Simulation summary

HSE06 hybrid DFT run on CsLiMnTe2 in I-4m2, +1.6% biaxial strain in the (001) plane, other dimensions held (remark: not the ground state) finished: net moment = 1.00 μB/atom
vdW-DF2 run on příbramite (CuSbSe2) (remark: doubtful: it includes the strain energy of another functional's geometry) finished: energy of formation = -0.15 eV/atom; vs observed: formation enthalpy -98.4 kJ/mol, or -0.255 eV per atom (at 298 K, by electromotive force measurements)
HSE06 hybrid DFT run on CdGaBiSe in R3m, rhombohedral finished: calculated band gap = 0.00 eV
PET-MAD-S 1.6 (machine-learned potential) run on Ge2N2O in Cmc21, -2% uniaxial strain along [010] finished: energy relative to the unstrained cell = 2.366 meV/atom, uniaxial stress, positive in tension = -2.726 GPa